Calculated properties

compound  symmetry  system  method  remark  static dielectric constant  experiment
InGa3As4  P-4m2  on the lattice of InGa3P4  PBEsol  doubtful  14.8  -
Mg$_3$ZnO$_4$  Cmmm  +2.4% isotropic strain within the (001) plane  PBE  -  17.8  -
KBr (potassium bromide)  F$\bar{4}$3m  -  PBEsol  -  3.5  KBr (Fm-3m): static permittivity 4.78 (bulk)
A-type lanthanum(III) oxide  -  -4.5% biaxial strain in (11$\bar{2}$0), no Poisson relaxation  PBEsol  -  19.5  unstrained La2O3 (P-3m1): static permittivity 30 (approximate value)
cotunnite hafnium dioxide  Pnma  -  PBE  -  28.5  HfO2 (phase not stated): static permittivity 25 (298 K)
Mg$_2$Zn$_2$TeSe$_3$  Fmm2  -  PBE  -  9.4  -
MgHF  F$\bar{4}$3m  -  PBEsol  -  11.0  -
MgIn2HfO6  P-3m1  +0.75% uniaxial strain along [11-20]  PBEsol  -  19.6  -
zinc-blende BP  F-43m  -1.5% uniaxial strain along [111], other dimensions held  PBE+D3(BJ)  -  9.3  unstrained BP (F-43m): static permittivity 11
SnS$_2$ (tin(IV) sulfide)  Fd$\bar{3}$m  -0.5% isotropic strain within the (001) plane  PBE  doubtful  14.0  unstrained SnS2 (P-3m1): static permittivity 17.8 (in the basal plane)
CdZn$_2$S$_2$Se  P3m1  using the MgZn$_2$S$_2$Se cell parameters  PBEsol  -  9.5  -
1T-hafnium(IV) selenide  P$\bar{3}$m1  uniaxial [11$\bar{2}$0] strain of +1.6%, laterally clamped  PBE+D3(BJ)  doubtful  42.0  unstrained HfSe2 (CdI2 type, P-3m1): static permittivity 38.2 (in the basal plane, 298 K, infrared reflectance)